WC run on Ni₂Pd₃PtSi₃ [Amm2] (remark: doubtful: it includes the strain energy of another functional's geometry) finished: heat of formation = -0.69 eV per atom
PBEsol run on Mg₃Cs₃Br₇Cl₂ [C2/m] finished: heat of formation = -1.85 eV per atom
PET-OMat-S+D3(BJ) (machine-learned potential) run on InGaSeTe [Pm] finished: heat of formation = -0.38 eV per atom
PBE+D3(BJ) run on SnTiSe₄ [P2₁/m], sheet, 1 layer finished: heat of formation = -0.60 eV per atom
LDA run on GaInSb₂ [P3m1] (remark: doubtful: it includes the strain energy of another functional's geometry) finished: heat of formation = -0.04 eV per atom
r²SCAN run on BaMgSi [P4/nmm] finished: heat of formation = -0.48 eV per atom
PET-OMat-S (machine-learned potential) run on WZn₆TeN₈ [Pm] finished: heat of formation = -0.05 eV per atom
PBE run on β-Ge3N4 [P63/m] (remark: doubtful: it includes the strain energy of another functional's geometry) finished: heat of formation = 0.02 eV per atom; vs experimental value: Ge3N4 (phase not stated): formation enthalpy -61.9 kJ/mol (298 K)
PBE+D3(BJ) run on MoSSe [Cm], sheet, 1 layer finished: heat of formation = -0.75 eV per atom
r²SCAN run on NbTiCN [C2/m] finished: heat of formation = -1.25 eV per atom
r²SCAN run on Sc₃LuS₄ [Pm3̄m] finished: heat of formation = -2.13 eV per atom
PET-MAD-S 1.6 (machine-learned potential) run on CdInGaS4 [Ama2] finished: heat of formation = -0.83 eV per atom
WC run on beta-Si₃N₄ (remark: doubtful: it includes the strain energy of another functional's geometry) finished: heat of formation = -1.16 eV per atom; vs experimental value: formation enthalpy -1.226 eV/atom (powder, 298.15 K, fluorine combustion calorimetry)
PET-OMat-S (machine-learned potential) run on CoPtNi [P3m1] finished: heat of formation = 0.00 eV per atom
PBEsol run on Al₃Na₇O₈ [P1̄] finished: heat of formation = -2.18 eV per atom
PBEsol run on Ru₃Fe [P6₃/mmc] finished: heat of formation = 0.03 eV per atom
PBE+D3(BJ) run on Bi₂Sb₂S₃Te₃ [Cm] finished: heat of formation = -0.24 eV per atom
r²SCAN+D3(BJ)-ATM run on Mg4SnSiO8 [F-43m] finished: heat of formation = -2.76 eV per atom
PET-OMAD-S+D3(BJ) (machine-learned potential) run on K₃CsS₆ [Cm] finished: heat of formation = -1.02 eV per atom
LDA run on ZrTiSi4 [Amm2] (remark: doubtful: it includes the strain energy of another functional's geometry) finished: heat of formation = -0.69 eV per atom
optB88-vdW run on BiSnSbTe₄ [R3m] finished: heat of formation = -0.23 eV per atom
r²SCAN run on GaAl₂In₅P₃Sb₅ [Pm] finished: heat of formation = -0.26 eV per atom
PBE run on CuSrBaO₃ [Pmmn] finished: heat of formation = -2.00 eV per atom
SevenNet-l3i5 (machine-learned potential) run on Ge2SeTe [Cm] finished: heat of formation = -0.16 eV per atom
PBE run on Pd4Te5Se3 [P3m1] (remark: doubtful: it includes the strain energy of another functional's geometry) finished: heat of formation = -0.30 eV per atom
PBEsol run on InAg₃S₂ [Ibam] finished: heat of formation = 0.00 eV per atom
MACE-MPA-0 (machine-learned potential) run on In₂AlCu₃O₆ [C2/m] finished: heat of formation = -1.56 eV per atom
LDA run on VHf₂S₄Se₂ [Cm] (remark: doubtful: it includes the strain energy of another functional's geometry) finished: heat of formation = -1.36 eV per atom
RPBE run on D019 SnTi₃ [P6₃/mmc] (remark: doubtful: it includes the strain energy of another functional's geometry) finished: heat of formation = -0.23 eV per atom
PET-MAD-S 1.6 (machine-learned potential) run on AlAg₃Cu₂ [P2/m] finished: heat of formation = 0.06 eV per atom
rSCAN run on TlMgCl3 [P63/mmc] (remark: doubtful: it includes the strain energy of another functional's geometry) finished: heat of formation = -1.76 eV per atom
PBEsol run on NiPtSi₂ [P4mm] finished: heat of formation = -0.57 eV per atom